B2 CoAl in Pm-3m, at 5 GPa by LDA => calculated energy band gap 0.00 eV; vs measured: CoAl (Pm-3m) at ambient pressure: band gap = 0 eV (metallic, no gap)
PbSnPF in Amm2, at 2 GPa by PBEsol => cell length a 3.739 Å, unit-cell parameter b 3.715 Å, lattice constant c 12.27 Å, density 7.323 g cm⁻³, ⟨d_NN⟩ 2.596 Å, shortest P nearest-neighbour distance 2.483 Å
rhombohedral gallium oxide in R3m, No. 160 by r2SCAN+SOC => volume 10.2 A^3/atom; vs measured: Ga2O3 (C2/m): volume = 10.44 Å³/atom (273 K, diffraction)
GeTiO4 in P-4m2 by PBEsol => ε_s 33.5
trigonal YGdO3 in P3m1, No. 156, uniaxially strained by +2% along [1-100] by PBEsol => net magnetic moment μ 1.40 μB/atom
trigonal Ga4Al2P3As3 in P3m1, No. 156, uniaxially strained by +0.5% along [11-20] by HSE06@PBE => calculated minimum direct band gap 1.555 eV
VAsBr, ultrathin sheet by PBE => DOS near E_F (about ±0.2 eV) 0.981 states/eV per atom, spin polarisation near the Fermi level 99.38 %, max. atomic spin moment m_s 1.007 Bohr magnetons
tetragonal Ni2NH in P-4m2, No. 115 by LDA (remark: without LO-TO splitting) => highest-frequency Γ mode without LO–TO splitting 1510 1/cm